With PBE, we obtain for rutile SnO2 [P42/mnm] (remark: doubtful: the gap is so narrow that the bands may be crossed or inverted) a calculated smallest direct gap of 0.052 eV. As measured, SnO2 (P42/mnm) has a band gap of 3.5 eV (n-type electrode).
Calculations on GaInN₃Sc [P3̄m1] with PBE (remark: doubtful) yield a mean electronic relative permittivity of 10.03 and a long-wavelength refractive index (mean over directions) of 3.167.
Calculations on CCa₂Si₃ [R32] (under uniaxial strain of +2.4% in the [11̄00] direction) with PBE yield a density of states within about 0.4 eV of the Fermi level of 0.304 states/eV per atom, an energy relative to the unstrained cell of 2.514 meV/atom and a uniaxial stress, positive in tension of 1.910 GPa.
Calculations on CdMn2ZnTe4 [Cm] with MACE-MPA-0 (machine-learned potential) yield a bulk modulus of 39 GPa.
Calculations on Nb₂O₈TiV [Cm] (under uniaxial strain of +0.75% in the [001] direction) with PBE yield a density of states within about 0.4 eV of the Fermi level of 0.397 states/eV per atom, a spin polarisation near the Fermi level of 52.73 % and a largest spin moment on one atom of 1.692 μB.
With optB88-vdW, we obtain for AuNiSn₈ [C222] (+2% (001) biaxial strain, out-of-plane dimension fixed) a density of states within about 0.2 eV of the Fermi level of 0.419 states/eV per atom.
With RPBE, we obtain for MnSiN₂ (manganese silicon nitride) [Pna2₁] a largest spin moment on one atom of 3.701 μB.
Calculations on FeNi₆Pt [P4/mmm] with PBEsol yield a density of states within about 0.2 eV of the Fermi level of 1.252 states/eV per atom, a spin polarisation near the Fermi level of -62.50 % and a largest spin moment on one atom of 2.796 μB.
Calculations on Al₂Si₂Sr [P3̄m1] with r2SCAN yield a lattice constant a of 4.188 Å, a lattice constant c of 7.442 Å, a density of 2.905 g/cm³ and a mean distance to the nearest neighbour of 2.657 Å. Measurements on it find a = 4.183, c = 7.41 Å (single crystal, 90 K, single-crystal diffraction).
With PBEsol, we obtain for MnNi [P4/mmm] (lattice fixed to that of NiPt) a mean distance to the nearest neighbour of 2.603 Å and a mean distance from the Mn site to its 12 nearest neighbours of 2.629 Å.
With RPBE, we obtain for Ba₂PbO₄ (barium orthoplumbate) [Pbam] (lattice fixed to that of Sr₂PbO₄) a hole mass (harmonic mean over directions) of 1.441 m_e.
Calculations on CFKO₃Sr [P6̄m2] (under uniaxial strain of +3% in the [0001] direction) with CHGNet 0.3.0 (machine-learned potential) yield a volume of 17.0 Å³/atom. As measured, unstrained CFKO3Sr (P-6m2) has a volume of 16.07 Å³/atom (293 K, diffraction).